{"compound": "GdMnO4", "space_group": "P4/nmm", "method": "r2SCAN+U", "formation energy per atom [eV atom⁻¹]": -2.32}
{"compound": "KCd4As3", "space_group": "R-3m", "method": "r²SCAN", "D_calc [g/cm³]": 5.60, "energy above the lowest-energy combination of other phases [meV per atom]": -26, "E_coh [eV atom⁻¹]": 2.07, "density of states at the Fermi energy [per eV per atom]": 0.01}
{"compound": "UMn2P2", "space_group": "I4/mmm", "method": "r²SCAN", "excess volume of the spin-polarised over the non-spin-polarised state [%]": 15.86, "ΣM [%]": 7.05}
{"compound": "WIrB", "space_group": "Pnma", "method": "GGA-PBE", "bulk modulus B [GPa]": 266}
{"compound": "Be2PdS3", "space_group": "P42/mmc", "system": "compare: mixture", "method": "GGA-PBEsol", "V0 (PBEsol) [A^3/atom]": 15.51, "formation energy calculated with the PBEsol functional [eV atom⁻¹]": -0.852}
{"compound": "AgUCl4", "space_group": "P3", "method": "r2SCAN+rVV10", "D_calc [g/cm³]": 5.93, "energy above the lowest-energy combination of other phases [meV per atom]": 65, "E_coh [eV atom⁻¹]": 4.18}
{"compound": "EuSbO2I", "space_group": "Cmcm", "method": "r²SCAN", "formation energy per atom [eV atom⁻¹]": -2.02}
{"compound": "ordered CoI1.5Cl0.5", "space_group": "P42nm", "method": "r2SCAN+rVV10", "largest local moment [μ_B]": 2.36, "magnetization [T]": 0.00, "energy advantage of parallel spin alignment over the best alternative arrangement [meV per magnetic atom]": -61}
{"compound": "LaLu(BO3)2", "space_group": "R-3", "method": "HSE", "calculated E_gap [eV]": 6.74}
{"compound": "LiMgF3", "space_group": "C2/m", "method": "r2SCAN0", "calculated E_gap [eV]": 11.32}
{"compound": "thiocyanogen", "space_group": "C2", "method": "r2SCAN+D4", "calculated minimum direct band gap [eV]": 2.37}
{"compound": "ScMn2Co3", "space_group": "R3m", "method": "r²SCAN", "largest local moment [μ_B]": 3.84, "magnetization [T]": 1.65, "magnitude of the spin polarisation of the Fermi-level density of states [%]": 21, "energy advantage of parallel spin alignment over the best alternative arrangement [meV per magnetic atom]": 78}
{"compound": "KAgCu2Cl4", "space_group": "I222", "method": "r2SCAN+rVV10", "magnetic moment [μB/atom]": 0.00}
{"compound": "W2N3", "space_group": "R-3m", "method": "r2SCAN+rVV10", "volume [A^3/atom]": 10.9}
{"compound": "potassium hexafluorovanadate(V)", "space_group": "R-3m", "method": "GGA-PBE", "calculated minimum direct band gap [eV]": 3.06}
{"compound": "K3GdF6", "space_group": "P21/c", "method": "r2SCAN+rVV10", "volume [A^3/atom]": 18.4}
{"compound": "LiLuS2", "space_group": "R-3m", "method": "HSE", "calculated E_gap [eV]": 2.92}
{"compound": "PtAu5In2", "space_group": "Pmm2", "method": "r²SCAN", "bulk modulus B [GPa]": 139}
{"compound": "PrPt3Be", "space_group": "P4mm", "method": "GGA-PBE", "formation energy per atom [eV atom⁻¹]": -0.87}
{"compound": "K2LiScSb2", "space_group": "C222", "method": "HSE", "calculated minimum direct band gap [eV]": 1.89}
{"compound": "Ba2TiVO6", "space_group": "I4mm", "method": "r2SCAN+U", "magnetic moment [μB/atom]": 0.00}
{"compound": "Sr2YInTe4", "space_group": "C2/m", "method": "r²SCAN", "calculated minimum direct band gap [eV]": 0.94}
{"compound": "2H-CdI2", "space_group": "P-3m1", "method": "HSEsol", "calculated E_gap [eV]": 3.29, "observed": "band gap = 3.48 eV (an indirect gap, at 77 K, by optical absorption, on a single crystal)"}
{"compound": "monoclinic neodymia", "method": "HSE", "remark": "4f levels left out", "calculated E_gap [eV]": 5.14, "observed": "Nd2O3 (P-3m1): band gap = 4.8 eV"}
{"compound": "Li4BN2(N3)", "space_group": "P4/mmm", "method": "r2SCAN+rVV10", "remark": "without LO-TO splitting", "ω_max(Γ) [cm⁻¹]": 2209}
{"compound": "TlSe-type thallium indium sulfide", "method": "HSE06 with spin-orbit coupling", "difference between the direct and fundamental band gaps (HSE06+SOC) [eV]": 0.00, "decrease in the HSE06 bandgap on including SOC [eV]": 0.22}
{"compound": "Na5GaGe2", "space_group": "P21/m", "method": "r²SCAN", "magnetic moment [μB/atom]": 0.00}
{"compound": "BaLu2NiO5", "space_group": "Immm", "method": "r2SCAN+U", "formation energy per atom [eV atom⁻¹]": -3.11}
{"compound": "ZnFe2(AsO4)2(OH)2", "space_group": "P21/c", "method": "a test of r2SCAN+U's magnetic order (no splitting calculated)", "mean altermagnetic spin-splitting energy calculated with the HSE06 hybrid functional [eV]": 0.000}
{"compound": "LuVF6", "space_group": "Imma", "method": "r2SCAN+U", "D_calc [g/cm³]": 3.43, "energy above the lowest-energy combination of other phases [meV per atom]": 64}
{"compound": "Dy3TiBi5", "space_group": "P63/mcm", "method": "r2SCAN+rVV10", "remark": "4f levels left out", "calculated E_gap [eV]": 0.00}
{"compound": "cobalt fluorosilicate", "space_group": "R-3", "method": "PBE0", "bandgap calculated with the PBE0 hybrid functional [eV]": 6.13}